Computed values

We ran r²SCAN on Rb2ScInIBr5 [P1, triclinic] (remark: doubtful) and found that its hole effective mass mh* harmonically averaged over directions is 0.871 m_0.
We ran r²SCAN on AgIn5Se8 [P-42m, tetragonal] and found that its density is 5.352 g/cm^3, its avg. NN distance rNN is 2.590 angstrom, its lattice parameter a is 5.838 angstrom, its c-axis lattice parameter is 11.96 angstrom and its mean Se-site bond distance (CN = 3) is 2.624 angstrom. Measurements on AgIn5Se8 (P-42m) find a = 5.773, c = 11.584 Å (tetragonal P-42m, single crystal, 293 K, single-crystal XRD).
When wurtzite-stannite Ag2ZnSiS4 (-1% (001) biaxial strain) is calculated with SCAN+rVV10, the calculated band-gap energy is 1.78 eV. In experiments on unstrained Ag2ZnSiS4 (Pc), the optical gap is 3.28 eV (at an unstated temperature, by diffuse reflectance spectroscopy).
When ordered In1.5Ga0.5BSb3 [P3m1, trigonal] is calculated with r²SCAN, the ΔEf is 0.18 eV atom⁻¹.
We ran rev-vdW-DF2 on ordered Sn0.75Ge0.25S2 [P1, triclinic] and found that its ΔEf is -0.32 eV atom⁻¹.
We ran mBEEF on rhombohedral perovskite KNbO3 (+4.5% shear, axes [11-20] and [1-100]) and found that its strain-induced change in total energy is 5.360 meV atom⁻¹ and its shear stress τ is 2.875 GPa.
When Y4GeO8 [C2/m] is calculated with r²SCAN, the mean distance between the Y site and its first-shell neighbors is 2.276 angstrom.
When wurtzite CdS [P63mc] (-2.25% uniaxial strain along [1-100]) is calculated with Stillinger-Weber (force field), the min. optical phonon freq. at Γ (imag. as negative) is 96.15 cm⁻¹.
When Sc2SnTe4 [Cmmm, orthorhombic] is calculated with r²SCAN-L, the calculated band-gap energy is 0.00 eV.
We ran DD-PBE0 on chalcopyrite CuGaTe2 [I-42d] (-1.5% uniaxial strain along [110]) and found that its calculated band-gap energy is 0.87 eV. Experimentally, unstrained CuGaTe2 (I-42d) has a band gap of 1.2 eV.
We ran HSE06 on CaZnAl [C2/m, monoclinic] and found that its calculated band-gap energy is 0.00 eV.
When NbInO2 [R-3m, rhombohedral] (at the lattice parameters of VInO2) is calculated with r²SCAN, the avg. NN distance rNN is 2.113 angstrom and the mean Nb-site bond distance (CN = 6) is 2.100 angstrom.